Computed values

In₄Al₂B₂SbAs₇ (Amm2) by MACE-MPA-0 (machine-learned potential) => shear modulus (VRH average) 22.39 GPa, isotropic Young's modulus in the Voigt–Reuss–Hill (VRH) scheme 59.78 GPa, highest phonon frequency at q = 0 for the cell used in the calculation 392.6 1/cm, alloy formation enthalpy from the Pmm2 parent compounds In₂AlBSb₄ and In₂AlBAs₄ -5.614 meV per atom, Poisson's ratio from the Hill-averaged bulk and shear moduli 0.335, estimated Vickers hardness (empirical correlation) 3.381 GPa
ordered InGa₀.₅Al₀.₅O₃ (P6̄m2) by DFT-PBEsol => shear modulus (VRH average) 83.27 GPa, isotropic Young's modulus in the Voigt–Reuss–Hill (VRH) scheme 218.2 GPa, second-order elastic constant C11 289.3 GPa, second-order elastic constant C12 152.5 GPa
Hg₃BiSbS₂Cl₈ (Cm) by SevenNet-l3i5+D3(BJ) (machine-learned potential) => shear modulus (VRH average) 9.44 GPa, isotropic Young's modulus in the Voigt–Reuss–Hill (VRH) scheme 25.50 GPa, highest phonon frequency at q = 0 for the cell used in the calculation 333.0 1/cm, alloy formation enthalpy from the C2/m parent compounds Hg₃Bi₂S₂Cl₈ and Hg₃Sb₂S₂Cl₈ 0.705 meV per atom, Poisson's ratio from the Hill-averaged bulk and shear moduli 0.351, aggregate compressional wave velocity VP 2.777 km/s
cubic BaSnO₃ by DFT-r2SCAN => shear modulus (VRH average) 102.5 GPa, isotropic Young's modulus in the Voigt–Reuss–Hill (VRH) scheme 252.9 GPa, second-order elastic constant C11 293.3 GPa, second-order elastic constant C12 90.45 GPa, second-order elastic constant C44 103.3 GPa, Poisson's ratio from the Hill-averaged bulk and shear moduli 0.233; vs experiment: shear modulus = 99.9 GPa (cubic, ceramic, 298 K, about 95% dense), Young's modulus = 244 GPa (cubic, ceramic, 298 K, about 95% dense), Poisson's ratio = 0.221 (polycrystal, 95% dense, ultrasonic pulse-echo)
BiSb₅Se₃Te₆ (Cm) by PET-OMAD-S+D3(BJ) (machine-learned potential) => shear modulus (VRH average) 20.55 GPa, isotropic Young's modulus in the Voigt–Reuss–Hill (VRH) scheme 53.79 GPa
ordered In₀.₂Ga₀.₄Al₀.₄P (Imm2) by SevenNet-0+D3(BJ) (machine-learned potential) => shear modulus (VRH average) 27.97 GPa, isotropic Young's modulus in the Voigt–Reuss–Hill (VRH) scheme 75.32 GPa, Poisson's ratio from the Hill-averaged bulk and shear moduli 0.346, estimated Vickers hardness (empirical correlation) 4.224 GPa, aggregate compressional wave velocity VP 5.721 km/s, transverse sound velocity vt of the polycrystalline aggregate 2.773 km/s
ordered In₀.₇₅Ga₀.₂₅Sb (P4̄3m) by PET-OMat-S (machine-learned potential) => shear modulus (VRH average) 18.69 GPa, isotropic Young's modulus in the Voigt–Reuss–Hill (VRH) scheme 47.95 GPa, highest phonon frequency at q = 0 for the cell used in the calculation 179.2 1/cm, alloy formation enthalpy from the F4̄3m parent compounds InSb and GaSb 9.58 meV per atom, Poisson's ratio from the Hill-averaged bulk and shear moduli 0.283, estimated Vickers hardness (empirical correlation) 2.822 GPa
Mg3Zn2O5 (C2/m) by DFT (LDA) => shear modulus (VRH average) 108.1 GPa, isotropic Young's modulus in the Voigt–Reuss–Hill (VRH) scheme 271.9 GPa
Al₅BN₆ (P6̄2m) by rVV10 => shear modulus (VRH average) 47.18 GPa, isotropic Young's modulus in the Voigt–Reuss–Hill (VRH) scheme 121.2 GPa
3R-MoSeS by PBE+D3(BJ) => shear modulus (VRH average) 44.94 GPa, isotropic Young's modulus in the Voigt–Reuss–Hill (VRH) scheme 108.0 GPa, second-order elastic constant C11 210.4 GPa, second-order elastic constant C12 49.22 GPa, second-order elastic constant C13 17.25 GPa, second-order elastic constant C33 60.78 GPa
CoNiGeSi (P2₁/m) by PET-OMat-S (machine-learned potential) => shear modulus (VRH average) 64.15 GPa, isotropic Young's modulus in the Voigt–Reuss–Hill (VRH) scheme 169.1 GPa
Be₅Zr (P6/mmm) by PET-OMAD-S (machine-learned potential) => shear modulus (VRH average) 97.87 GPa, isotropic Young's modulus in the Voigt–Reuss–Hill (VRH) scheme 227.9 GPa, second-order elastic constant C11 211.0 GPa, second-order elastic constant C12 86.57 GPa, second-order elastic constant C13 40.99 GPa, second-order elastic constant C33 259.9 GPa
Ir2PdNi3Si3 (Amm2) by PET-OMat-S (machine-learned potential) => shear modulus (VRH average) 77.04 GPa, isotropic Young's modulus in the Voigt–Reuss–Hill (VRH) scheme 206.2 GPa, highest phonon frequency at q = 0 for the cell used in the calculation 403.9 1/cm, alloy formation enthalpy from the P6̄2m parent compounds PdNiSi and IrNiSi -8.319 meV per atom, Poisson's ratio from the Hill-averaged bulk and shear moduli 0.338, aggregate compressional wave velocity VP 5.335 km/s
W₃Fe₃Ge₂ (Pmmm) by SevenNet-0 (machine-learned potential) (remark: doubtful: it relaxed to a cell whose proportions differ from the given one's by over 8%) => shear modulus (VRH average) 27.41 GPa, isotropic Young's modulus in the Voigt–Reuss–Hill (VRH) scheme 78.96 GPa, highest phonon frequency at q = 0 for the cell used in the calculation 165.9 1/cm
ScCdInO₄ (R3m) by SevenNet-l3i5+D3(BJ) (machine-learned potential) => shear modulus (VRH average) 35.41 GPa, isotropic Young's modulus in the Voigt–Reuss–Hill (VRH) scheme 97.84 GPa, second-order elastic constant C11 198.3 GPa, second-order elastic constant C12 127.0 GPa, second-order elastic constant C13 91.73 GPa, second-order elastic constant C33 221.6 GPa
CuInSTe (R3m) by PET-OMAD-S (machine-learned potential) => shear modulus (VRH average) 14.73 GPa, isotropic Young's modulus in the Voigt–Reuss–Hill (VRH) scheme 40.63 GPa, second-order elastic constant C11 80.18 GPa, second-order elastic constant C12 50.52 GPa, second-order elastic constant C13 39.74 GPa, second-order elastic constant C33 85.39 GPa
IrPtNi₂Si₄ (Pm) by MACE-MPA-0 (machine-learned potential) => shear modulus (VRH average) 81.36 GPa, isotropic Young's modulus in the Voigt–Reuss–Hill (VRH) scheme 211.6 GPa, Poisson's ratio from the Hill-averaged bulk and shear moduli 0.300
Y2ScAlO6 (R3) by MACE-MPA-0 (machine-learned potential) => shear modulus (VRH average) 77.95 GPa, isotropic Young's modulus in the Voigt–Reuss–Hill (VRH) scheme 196.7 GPa, second-order elastic constant C11 304.3 GPa, second-order elastic constant C12 137.6 GPa, second-order elastic constant C13 75.21 GPa, second-order elastic constant C33 154.6 GPa
Al2SiO5 (Cmcm) by DFT-PBEsol => shear modulus (VRH average) 122.4 GPa, isotropic Young's modulus in the Voigt–Reuss–Hill (VRH) scheme 310.2 GPa, Poisson's ratio from the Hill-averaged bulk and shear moduli 0.268, aggregate compressional wave velocity VP 10.32 km/s, transverse sound velocity vt of the polycrystalline aggregate 5.812 km/s, elastic Debye temperature θD 915.9 K; vs experiment: Al2SiO5 (Pnma): Debye temperature = 809 K (single crystal, from elastic constants, mean sound speed from measured single-crystal elastic constants); Al2SiO5 (andalusite, Pnnm): longitudinal speed of sound = 9.668 km/s (single crystal, 298 K, Hill average from single-crystal elastic constants, Brillouin scattering), transverse speed of sound = 5.572 km/s (single crystal, Reuss average of single-crystal stiffnesses, Brillouin scattering); Al2SiO5 (sillimanite, Pnma): shear modulus = 92.86 GPa (single crystal, 298 K, Hill average from single-crystal elastic constants, Brillouin scattering), Young's modulus = 236 GPa (single crystal, isotropic average), Poisson's ratio = 0.271 (single crystal, 298 K, Hill average from single-crystal elastic constants, Brillouin scattering)
ordered Sn₀.₂Si₀.₃Ge₀.₅ (Imm2) by GFN1-xTB (tight binding) => shear modulus (VRH average) 32.00 GPa, isotropic Young's modulus in the Voigt–Reuss–Hill (VRH) scheme 83.49 GPa, Poisson's ratio from the Hill-averaged bulk and shear moduli 0.304, estimated Vickers hardness (empirical correlation) 4.832 GPa
Ge₅C₃ (P4̄3m) by revPBE (remark: doubtful) => shear modulus (VRH average) 87.84 GPa, isotropic Young's modulus in the Voigt–Reuss–Hill (VRH) scheme 210.3 GPa, second-order elastic constant C11 208.9 GPa, second-order elastic constant C12 69.16 GPa, second-order elastic constant C44 102.4 GPa, Poisson's ratio from the Hill-averaged bulk and shear moduli 0.197
Be₆TeSe₅ (Cm) by PET-OMat-S (machine-learned potential) => shear modulus (VRH average) 50.40 GPa, isotropic Young's modulus in the Voigt–Reuss–Hill (VRH) scheme 121.8 GPa, highest phonon frequency at q = 0 for the cell used in the calculation 549.5 1/cm, alloy formation enthalpy from the F4̄3m parent compounds BeSe and BeTe 18.46 meV per atom, Poisson's ratio from the Hill-averaged bulk and shear moduli 0.208, aggregate compressional wave velocity VP 5.586 km/s
AuAlTe₂ (P3m1) by PET-OMat-S (machine-learned potential) => shear modulus (VRH average) 9.54 GPa, isotropic Young's modulus in the Voigt–Reuss–Hill (VRH) scheme 26.62 GPa, second-order elastic constant C11 59.01 GPa, second-order elastic constant C12 49.63 GPa, second-order elastic constant C13 22.22 GPa, second-order elastic constant C33 74.84 GPa
LaYGeI2 (P2/m) by PET-OMAD-S+D3(BJ) (machine-learned potential) => shear modulus (VRH average) 13.97 GPa, isotropic Young's modulus in the Voigt–Reuss–Hill (VRH) scheme 36.37 GPa, highest phonon frequency at q = 0 for the cell used in the calculation 193.9 1/cm, alloy formation enthalpy from the R3̄m parent compounds La₂GeI₂ and Y₂GeI₂ 10.24 meV per atom, Poisson's ratio from the Hill-averaged bulk and shear moduli 0.302
spinel CdIn₂O₄ by DFT-PBE => shear modulus (VRH average) 44.53 GPa, isotropic Young's modulus in the Voigt–Reuss–Hill (VRH) scheme 119.5 GPa, second-order elastic constant C11 164.7 GPa, second-order elastic constant C12 106.6 GPa, second-order elastic constant C44 59.33 GPa
LuCoMnSi₂ (I4̄m2) by PET-OMat-S (machine-learned potential) => shear modulus (VRH average) 65.62 GPa, isotropic Young's modulus in the Voigt–Reuss–Hill (VRH) scheme 168.5 GPa, second-order elastic constant C11 210.5 GPa, second-order elastic constant C12 95.03 GPa, second-order elastic constant C13 99.43 GPa, second-order elastic constant C33 165.9 GPa
TaNbC2 (P-6m2) by PET-OMAD-S (machine-learned potential) => shear modulus (VRH average) 119.7 GPa, isotropic Young's modulus in the Voigt–Reuss–Hill (VRH) scheme 312.0 GPa, second-order elastic constant C11 429.8 GPa, second-order elastic constant C12 148.5 GPa, second-order elastic constant C13 161.9 GPa, second-order elastic constant C33 612.7 GPa
IrSbS (Pmn21) by PET-OMAD-S (machine-learned potential) => shear modulus (VRH average) 74.12 GPa, isotropic Young's modulus in the Voigt–Reuss–Hill (VRH) scheme 188.5 GPa, Poisson's ratio from the Hill-averaged bulk and shear moduli 0.272, aggregate compressional wave velocity VP 4.841 km/s, transverse sound velocity vt of the polycrystalline aggregate 2.710 km/s, elastic Debye temperature θD 336.7 K
ordered Hf₀.₅Zr₀.₅Sn₂S₄Se₂ (Cm) by PET-OMat-S+D3(BJ) (machine-learned potential) => shear modulus (VRH average) 22.74 GPa, isotropic Young's modulus in the Voigt–Reuss–Hill (VRH) scheme 57.34 GPa, highest phonon frequency at q = 0 for the cell used in the calculation 346.4 1/cm, alloy formation enthalpy from the P3m1 parent compounds HfSn₂S₄Se₂ and ZrSn₂S₄Se₂ 0.118 meV per atom, Poisson's ratio from the Hill-averaged bulk and shear moduli 0.261
Cd₃Hg₃Se₂STe₃ (Cm) by DFT-PBEsol (remark: doubtful) => shear modulus (VRH average) 12.87 GPa, isotropic Young's modulus in the Voigt–Reuss–Hill (VRH) scheme 35.33 GPa, Poisson's ratio from the Hill-averaged bulk and shear moduli 0.372, aggregate compressional wave velocity VP 3.050 km/s, transverse sound velocity vt of the polycrystalline aggregate 1.376 km/s, elastic Debye temperature θD 147.4 K
ordered In₀.₅Ga₀.₅Sb (P3m1) by DFT-PBEsol (remark: doubtful) => shear modulus (VRH average) 23.69 GPa, isotropic Young's modulus in the Voigt–Reuss–Hill (VRH) scheme 60.63 GPa, second-order elastic constant C11 78.89 GPa, second-order elastic constant C12 31.45 GPa, second-order elastic constant C13 23.81 GPa, second-order elastic constant C33 97.18 GPa
ordered AgMg₂GaSe₃.₅S₀.₅ (Pm) by PET-MAD-S 1.6 (machine-learned potential) => shear modulus (VRH average) 17.44 GPa, isotropic Young's modulus in the Voigt–Reuss–Hill (VRH) scheme 46.94 GPa, highest phonon frequency at q = 0 for the cell used in the calculation 340.8 1/cm, alloy formation enthalpy from the Pmn21 parent compounds AgMg₂GaS₄ and AgMg₂GaSe₄ 0.259 meV per atom, Poisson's ratio from the Hill-averaged bulk and shear moduli 0.346, aggregate compressional wave velocity VP 4.161 km/s